First-principles data

DFT-PBE run on SrCaGe in Pnma, (001) surface, 18.4 Å film finished: electron affinity = 2.38 eV
DFT-PBEsol run on β-GaN(110) surface, film 6.4 angstroms in thickness finished: electron affinity = 4.22 eV [measured: GaN (P63mc): electron affinity 4.06 eV (approximate)]
LAK run on PbCaO2(100) surface in No. 51, film 7.4 angstroms in thickness finished: electron affinity = 1.54 eV
rev-vdW-DF2 run on PbSnO2 in P4/nmm, sheet, 1 layer (remark: doubtful) finished: electron affinity = 2.11 eV
DFT (LDA) run on ThSiO4 in I41/amd, (110) surface, 12.6 Å film finished: electron affinity = 3.15 eV
DFT (r2SCAN) run on InBiGaAlSb4 in I-4, (100) surface, 6.4 Å film finished: electron affinity = 4.13 eV
PW91 run on BiSbSe3, sheet finished: electron affinity = 4.77 eV
HSE06@PBE run on HfO2, (101)-oriented film, ~9 Å thick finished: electron affinity = 1.76 eV
DFT-PBE run on cubic BAs in F-43m, (110) surface, 11.8 Å film finished: electron affinity = 4.86 eV
DFT-PBEsol run on zincblende Si0.5Ge0.5(110) surface, slab thickness 11.8 Å, H-passivated finished: electron affinity = 3.57 eV
DFT-PBE run on ScIn2N3(100) surface in No. 36, film 5.3 angstroms in thickness finished: electron affinity = 4.33 eV
DFT-PBE run on BaS(11-20) surface in No. 194, film 6.6 angstroms in thickness finished: electron affinity = 2.33 eV [measured: BaS (cubic, Fm-3m): electron affinity 0.84 eV (800 K)]
hybrid DFT (HSE06) run on Sb2Se2Te in No. 160, 2D form, 2-layer-thick film (remark: doubtful) finished: electron affinity = 4.17 eV
DFT-PBEsol run on In3PAs2(11-20) surface in No. 156, film 8.5 angstroms in thickness finished: electron affinity = 4.05 eV
DFT-PBEsol run on ordered Mg0.25Zn0.75O(010) surface in No. 8, film 8.1 angstroms in thickness finished: electron affinity = 4.17 eV
DFT-PBE run on wurtzite AlAs in P63mc, (10-10) surface, 3.5 Å film finished: electron affinity = 3.24 eV [measured: AlAs (F-43m): electron affinity 3.5 eV (300 K)]
DFT (LDA) run on rhombohedral Bi in R-3m, (11-20) surface, 6.9 Å film finished: electron affinity = 4.39 eV
DFT-PBE run on ordered Zr0.5Ti0.5SnS4, 2D form finished: electron affinity = 6.31 eV
DFT-PBEsol run on SrCd2As2(0001) surface in No. 164, film 14.7 angstroms in thickness finished: electron affinity = 4.00 eV
DFT (LDA) run on rutile GeO2(100) surface, film 11.2 angstroms in thickness finished: electron affinity = 6.24 eV
DFT-PBEsol run on hexagonal diamond Sn in P63/mmc, (0001) surface, 7.6 Å film, hydrogen-capped finished: electron affinity = 4.43 eV
PBE+D3(BJ) run on PtSSe in No. 164, 2D form, 4-layer-thick film finished: electron affinity = 4.47 eV
HSE06@PBE run on Sb2SeTe2 in No. 6, 2D form, 3-layer-thick film (remark: doubtful) finished: electron affinity = 4.57 eV
vdW-DF run on ZrS2 in No. 194, 2D form, 1 ML finished: electron affinity = 5.82 eV
rev-vdW-DF2 run on α-GeSe, 2D form, 4-layer-thick film finished: electron affinity = 3.89 eV [measured: GeSe (Pnma): electron affinity 4.27 eV (ionisation energy less the band gap)]
DFT-PBEsol run on BaCuO2(001) surface in No. 63, film 4.0 angstroms in thickness finished: electron affinity = 3.45 eV
DFT (LDA) run on Sb4SSe2Te3, sheet (remark: doubtful) finished: electron affinity = 4.84 eV
RPBE run on γ-CuBr in F-43m, (110) surface, 7.9 Å film finished: electron affinity = 3.75 eV
r2SCAN+D4 run on gamma-GaSe in R3m, sheet, 3 layers finished: electron affinity = 3.70 eV [measured: GaSe (phase not stated): electron affinity 3.35 eV]
DFT (r2SCAN) run on ordered AlTe0.5Se0.5, 2D form finished: electron affinity = 3.62 eV
DFT-PBEsol run on LaZnSbO(100) surface in No. 129, film 6.3 angstroms in thickness finished: electron affinity = 2.79 eV
hybrid DFT (HSE06) run on B1 AgCl(001) surface, film 16.8 angstroms in thickness finished: electron affinity = 4.04 eV [measured: AgCl (Fm-3m): electron affinity 3 eV]